Computed values

an estimate of Ce³⁺'s light (PBEsol ΔSCF and a learned potential's force constants) gives orthorhombic SrCa₂Al₂N₄ in No. 52 an estimated ΔE_Stokes(Ce³⁺) of 0.24 eV and an estimated PL linewidth of each Ce(III) doublet component at T = 300 K of 204 meV.

an estimate of Ce³⁺'s light (r2SCAN+U ΔSCF and a learned potential's force constants) gives monoclinic SrAl₂S₄ in No. 15 an estimated ΔE_Stokes(Ce³⁺) of 0.15 eV and an estimated PL linewidth of each Ce(III) doublet component at T = 300 K of 155 meV.

an estimate of Ce³⁺'s light (PBEsol ΔSCF and a learned potential's force constants) gives BaMg2Ga2N4 in P4/m an estimated ΔE_Stokes(Ce³⁺) of 0.10 eV and an estimated PL linewidth of each Ce(III) doublet component at T = 300 K of 132 meV.

an estimate of Ce³⁺'s light (PBEsol ΔSCF and a learned potential's force constants) gives tetragonal Sr₃AlHO₄ in No. 140 an estimated ΔE_Stokes(Ce³⁺) of 0.19 eV and an estimated PL linewidth of each Ce(III) doublet component at T = 300 K of 210 meV.

an estimate of Ce³⁺'s light (r2SCAN+U ΔSCF and a learned potential's force constants) gives CaSn(PO4)2 in C2/m an estimated ΔE_Stokes(Ce³⁺) of 0.16 eV and an estimated PL linewidth of each Ce(III) doublet component at T = 300 K of 163 meV.

an estimate of Ce³⁺'s light (r2SCAN+U ΔSCF and a learned potential's force constants) predicts that Li4Ca3Si2N6 in C2/m has an estimated ΔE_Stokes(Ce³⁺) of 0.21 eV and an estimated PL linewidth of each Ce(III) doublet component at T = 300 K of 192 meV.

an estimate of Ce³⁺'s light (r2SCAN+U ΔSCF and a learned potential's force constants) gives NaBa4Lu3H6O6 in R-3 an estimated ΔE_Stokes(Ce³⁺) of 0.56 eV and an estimated PL linewidth of each Ce(III) doublet component at T = 300 K of 346 meV.

an estimate of Ce³⁺'s light (r2SCAN+U ΔSCF and a learned potential's force constants) gives orthorhombic CaMgSiS₄ in No. 62 an estimated ΔE_Stokes(Ce³⁺) of 0.23 eV and an estimated PL linewidth of each Ce(III) doublet component at T = 300 K of 189 meV.

an estimate of Ce³⁺'s light (PBEsol ΔSCF and a learned potential's force constants) gives tetragonal CaZn(CO₃)₂ in No. 113 an estimated ΔE_Stokes(Ce³⁺) of 0.18 eV and an estimated PL linewidth of each Ce(III) doublet component at T = 300 K of 187 meV.

an estimate of Ce³⁺'s light (r2SCAN+U ΔSCF and a learned potential's force constants) predicts that CaZn(SO4)2 in C2/m has an estimated ΔE_Stokes(Ce³⁺) of 0.09 eV and an estimated PL linewidth of each Ce(III) doublet component at T = 300 K of 125 meV.

an estimate of Ce³⁺'s light (PBEsol ΔSCF and a learned potential's force constants) predicts that trigonal LaGdO₃ in No. 156 has an estimated ΔE_Stokes(Ce³⁺) of 0.23 eV and an estimated PL linewidth of each Ce(III) doublet component at T = 300 K of 199 meV.

an estimate of Ce³⁺'s light (PBEsol ΔSCF and a learned potential's force constants) predicts that tetragonal Cs₂Ba₂Ca₃H₈S₂ in No. 139 has an estimated ΔE_Stokes(Ce³⁺) of 0.71 eV and an estimated PL linewidth of each Ce(III) doublet component at T = 300 K of 404 meV.

an estimate of Ce³⁺'s light (r2SCAN+U ΔSCF and a learned potential's force constants) gives tetragonal Cs₇Ca₂H₁₁ in No. 139 an estimated ΔE_Stokes(Ce³⁺) of 0.23 eV and an estimated PL linewidth of each Ce(III) doublet component at T = 300 K of 272 meV.

an estimate of Ce³⁺'s light (r2SCAN+U ΔSCF and a learned potential's force constants) predicts that perovskite CsCaH3 in Pm-3m has an estimated ΔE_Stokes(Ce³⁺) of 0.25 eV and an estimated PL linewidth of each Ce(III) doublet component at T = 300 K of 307 meV.

an estimate of Ce³⁺'s light (PBEsol ΔSCF and a learned potential's force constants) gives monoclinic Li₄BaSrCaSi₂N₆ in No. 5 an estimated ΔE_Stokes(Ce³⁺) of 0.39 eV and an estimated PL linewidth of each Ce(III) doublet component at T = 300 K of 254 meV.

an estimate of Ce³⁺'s light (PBEsol ΔSCF and a learned potential's force constants) gives rhombohedral SrCa(CO₃)₂ in No. 148 (remark: in a strongly distorted host) an estimated ΔE_Stokes(Ce³⁺) of 0.42 eV and an estimated PL linewidth of each Ce(III) doublet component at T = 300 K of 259 meV.